{"compound": "CdSiAs2", "space_group": "C222", "method": "r2SCAN+rVV10", "E_f [eV per atom]": -0.16, "experimental value": "CdSiAs2 (I-42d): formation enthalpy = -74.5 kJ/mol, or -0.193 eV/atom"}
{"compound": "LiBaPdAl", "space_group": "P4/nmm", "method": "PBE", "E_f [eV per atom]": -0.41}
{"compound": "BaMg2Sb2", "space_group": "P-3m1", "method": "HSE06", "calculated energy band gap [eV]": 1.38}
{"compound": "Ra3(O2)F4", "space_group": "Immm", "method": "r2SCAN+rVV10", "mean atomic volume [Å³/atom]": 21.0}
{"compound": "Y3Pt4Ga4", "space_group": "Immm", "method": "PBE", "bulk modulus B0 [GPa]": 116}
{"compound": "Li3Bi", "space_group": "R3m", "method": "PBE", "net magnetic moment μ [μB per atom]": 0.00}
{"compound": "Ba2BC2N2(CN)", "space_group": "Cm", "method": "r2SCAN", "mass per unit volume [g cm⁻³]": 3.37, "energy relative to competing phases [meV per atom]": 396, "cohesive energy [eV per atom]": 5.71}
{"compound": "Cr2O4(IO3)", "space_group": "P1", "method": "r2SCAN+rVV10", "E_f [eV per atom]": -1.42}
{"compound": "(NH4)2TcCl6", "space_group": "Fm-3m", "method": "r2SCAN+rVV10", "E_f [eV per atom]": -0.85}
{"compound": "1T-SiTe2", "method": "the RPA on formation and cohesion (on PBEsol's orbitals)", "RPA cohesive energy [eV per atom]": 2.84, "RPA energy of formation ΔEf [eV per atom]": 0.04}
{"compound": "GdCoGa5", "space_group": "P4/mmm", "method": "r2SCAN", "rigidity modulus [GPa]": 61.9, "E-modulus [GPa]": 153}
{"compound": "KVMoF6", "space_group": "P4/nmm", "method": "r2SCAN+U", "calculated energy band gap [eV]": 2.87}
{"compound": "GeTa2O7", "space_group": "C2", "method": "PBE", "E_f [eV per atom]": -2.43}
{"compound": "TiMoN2", "space_group": "P63/mmc", "system": "NSP calculation", "method": "r2SCAN", "calculated energy band gap [eV]": 0.00}
{"compound": "NbSeSCl2", "space_group": "Cm", "method": "HSE06", "calculated minimum direct band gap [eV]": 2.07}
{"compound": "LuFe6Ga6", "space_group": "Immm", "method": "r2SCAN", "E_f [eV per atom]": -0.27}
{"compound": "CsRuO4", "space_group": "I41/a", "method": "PBE", "net magnetic moment μ [μB per atom]": 0.17}
{"compound": "Rb3TlBr6", "space_group": "R-3c", "method": "r2SCAN+rVV10", "net magnetic moment μ [μB per atom]": 0.00}
{"compound": "SrCuAs", "space_group": "P63/mmc", "method": "r2SCAN", "E_f [eV per atom]": -0.94}
{"compound": "RuZn6", "space_group": "Fm-3m", "method": "r2SCAN", "rigidity modulus [GPa]": 55, "E-modulus [GPa]": 143}
{"compound": "CsAu5S4", "space_group": "P2/m", "method": "HSEsol", "net magnetic moment μ [μB per atom]": 0.00}
{"compound": "O'-form P2O5", "method": "r2SCAN+rVV10", "mean atomic volume [Å³/atom]": 11.3, "experimental value": "volume = 11.69 Å³/atom (diffraction)"}
{"compound": "NaCoGeO4", "space_group": "P2/m", "method": "r2SCAN", "rigidity modulus [GPa]": 60, "E-modulus [GPa]": 151}
{"compound": "Hf3B2N2", "space_group": "R-3m", "method": "PBE", "E_f [eV per atom]": -1.36}
{"compound": "hexagonal FeInO3", "method": "r2SCAN+U, by a search for non-collinear orders", "total magnetic moment allowing for noncollinear order [μB per formula unit]": 0.00}
{"compound": "Th2CH3", "space_group": "P-3m1", "method": "r2SCAN", "mass per unit volume [g cm⁻³]": 10.15, "cohesive energy [eV per atom]": 5.02, "density of states at the Fermi level [per eV per atom]": 0.281}
{"compound": "BeB2C2", "space_group": "Pm", "method": "r2SCAN", "E_f [eV per atom]": -0.13}
{"compound": "Cs2CdI4", "space_group": "I-42m", "method": "r2SCAN", "E_f [eV per atom]": -1.34}
{"compound": "V5O8", "space_group": "C2/m", "method": "r2SCAN+U", "maximum local moment m_max [μ_B]": 1.47, "spontaneous magnetization [T]": 0.76, "energy of the lowest non-ferromagnetic order relative to the ferromagnetic state [meV per magnetic atom]": 6}
{"compound": "CsGaSe2", "space_group": "C2/c", "method": "r2SCAN", "mass per unit volume [g cm⁻³]": 4.28, "energy relative to competing phases [meV per atom]": 13, "cohesive energy [eV per atom]": 3.31}
{"compound": "Fe2GaGeN4", "space_group": "I-4", "method": "r2SCAN", "net magnetic moment μ [μB per atom]": 0.11}
{"compound": "Zr3Zn", "space_group": "Pm-3m", "method": "r2SCAN", "mass per unit volume [g cm⁻³]": 6.87, "energy relative to competing phases [meV per atom]": 35, "cohesive energy [eV per atom]": 4.76, "density of states at the Fermi level [per eV per atom]": 0.72}